DFT results

When the (110) surface of GaNbO4 [C2/m] (3.6 Å film) is calculated with DFT (PBEsol), the calculated band gap is 3.44 eV. When neutral fluorine in an interstitial position (F_i) in C2SiTa [P63mc, No. 186] (32-atom simulation cell) is calculated with r²SCAN+rVV10, the density of states N(E) averaged over approximately E_F ± 0.4 eV is 0.304 states/eV per atom. We ran SevenNet-0 (machine-learned potential) on a nitrogen-for-oxygen substitution (N_O) in Cu3InO2 [R-3m, No. 166] (1 out of 8) and found that its substitution energy is 2.75 eV. We ran DFT (r2SCAN) on Ta4NbWCN5 [Pm] (remark: doubtful: it includes the strain energy of another functional's geometry) and found that its formation energy from the elements is -1.11 eV atom⁻¹. When the (10-10) surface of VMoN2 [P-3m1] (7.2 Å film) is calculated with DFT (r2SCAN), the average distance from each atom to its closest neighbor is 2.024 angstrom, the z_max − z_min of the slab's atomic positions is 6.102 angstrom and the separation of the closest pair of atoms is 1.961 angstrom. We ran PBE+D4 on the MgO3Si (100) surface [C2/m, No. 12] (t_film = 12.6 Å) and found that its ionisation energy is 7.70 eV. We ran HSE06@PBE on the Al2AsGaP2 (010) surface [Imm2, No. 44] (t_film = 7.8 Å) and found that its calculated band gap is 1.94 eV. We ran DFT (PBE) on a sheet of Bi2Te3 and found that its electron affinity is 4.27 eV. In experiments on O2Ti (P42/mnm), the band gap is 3.0 eV (rutile, bulk). We ran hybrid DFT (HSE06) on rutile O2Ti [P42/mnm, No. 136] and found that its calculated largest energy gap near the Fermi level is 3.382 eV and its calculated E_gap (HOMO-LUMO) is 3.382 eV. We ran DFT (r2SCAN) on Ba2FeNbO6 [P4/mmm, No. 123] and found that its density of states N(E) averaged over approximately E_F ± 0.4 eV is 0.115 states/eV per atom, its spin polarisation in the vicinity of the Fermi level is -39.35 % and its largest local magnetic moment (spin contribution) is 3.994 Bohr magnetons. We ran DFT (PBEsol) on the LuNiP (110) surface [F-43m, No. 216] (t_film = 8.2 Å) and found that its surface energy σ is 1.66 J/m2. When a neutral vacant zinc site (Va_Zn) (site 2 of 4) in MgO3Zn2 [P3m1, No. 156] (36-atom simulation cell) is calculated with DFT (r2SCAN), the average outward breathing displacement of the defect's nearest neighbours is 0.287 angstrom and the maximum host-atom displacement Δr_max is 0.315 angstrom. Experimentally, BN (hexagonal (layered), P63/mmc) has a smallest direct gap of 6.42 eV (film, 300 K, photocurrent excitation spectroscopy). When BN [P-6m2, No. 187] is calculated with hybrid DFT (HSE06), the calculated lowest direct bandgap is 5.842 eV. We ran DFT (PBE) on GeSi3TiZr [C222, No. 21] (remark: doubtful: it includes the strain energy of another functional's geometry) and found that its formation energy from the elements is -0.49 eV atom⁻¹. We ran PET-OMAD-S+D3(BJ) (machine-learned potential) on MoSe2Te2W [Pm, No. 6] and found that its K_0 is 69 GPa. When neutral fluorine in an interstitial position (F_i) in As2Mg4P2Pb [P4/mmm, No. 123] (36-atom cell, chemical potentials of the pure elements) is calculated with DFT (PBEsol), the formation energy E_f is -2.72 eV. We ran DFT (PBE) on the (001) surface of CoGa2 [P4/mmm] (17.1 Å film) and found that its work function is 4.14 eV. When a tungsten-for-hafnium substitution (W_Hf) (site 1 of 3) in Hf3P2 [Pnma, No. 62] (1 out of 24) is calculated with DFT (PBEsol), the unit-cell parameter a is 10.04 angstrom, the unit-cell edge length b is 3.556 angstrom, the lattice constant c is 9.705 angstrom, the average of the 4 shortest interatomic distances from the doping site is 2.615 angstrom and the per-atom volume change ΔV/V_0 is -0.960 %. When a sheet of Cd2PbBr6 is calculated with HSE06@PBE, the ionisation energy is 7.53 eV. When Ba3LiN [P63/mmc, No. 194] is calculated with SevenNet-0 (machine-learned potential), the formation energy from the elements is -0.31 eV atom⁻¹. When the CGeSi4 (010) surface [Imm2, No. 44] (t_film = 7.2 Å) is calculated with PET-MAD-S 1.6 (machine-learned potential), the surface energy σ is 1.31 J/m2. When KLiAgI3 [Pmm2] is calculated with DFT (PBE), the calculated largest energy gap near the Fermi level is 2.570 eV and the calculated E_gap (HOMO-LUMO) is 2.570 eV. When the (001) surface of ε-FeSi [P213] (11.2 Å film) is calculated with SCAN (remark: doubtful), the work function is 4.64 eV. When a neutral vacant potassium site (Va_K) in F4H3K [R-3c, No. 167] (32-atom cell, chemical potentials of the pure elements) is calculated with PW91 (remark: doubtful: it includes the strain energy of another functional's geometry), the formation energy E_f is 8.16 eV. Experimentally, CdO (Fm-3m) has a bulk modulus of 140 GPa. We ran SevenNet-0 (machine-learned potential) on zinc-blende CdO and found that its K_0 is 88 GPa. When the CaF2-type NiSi2 (110) surface (t_film = 5.8 Å) is calculated with DFT (LDA) (remark: doubtful: it includes the strain energy of another functional's geometry), the surface energy σ is 1.71 J/m2. We ran DFT (PBEsol) on a sheet of BiSb3Se2Te4 (remark: doubtful) and found that its hole conductivity effective mass (directional harmonic mean) is 0.836 m0. When the ordered Mg0.4Zn0.6S (11-20) surface [R3m, No. 160] (t_film = 5.8 Å) is calculated with DFT (PBEsol), the electron affinity is 3.29 eV. When a neutral vacant sulfur site (Va_S) (site 3 of 3) in ordered ZnS0.5Se0.5 [P3m1, No. 156] (36-atom cell, chemical potentials of the pure elements) is calculated with PBE+D3 (remark: doubtful: it includes the strain energy of another functional's geometry), the formation energy E_f is 3.94 eV. When the (010) surface of TaIrSi [Pnma] (3.8 Å film) is calculated with optB88-vdW (remark: doubtful: it includes the strain energy of another functional's geometry), the surface energy σ is 2.58 J/m2. As measured, bulk Al2O3 (sapphire, R-3c) has a band gap of 9.0 eV (300 K). We ran PBE+D3(BJ) on the Al2O3 (010) surface [Pnnm, No. 58] (t_film = 19.4 Å) and found that its calculated band gap is 3.21 eV. When CN2NbTi2 [P3m1, No. 156] is calculated with DFT (PBEsol), the density of states N(E) averaged over approximately E_F ± 0.4 eV is 0.401 states/eV per atom.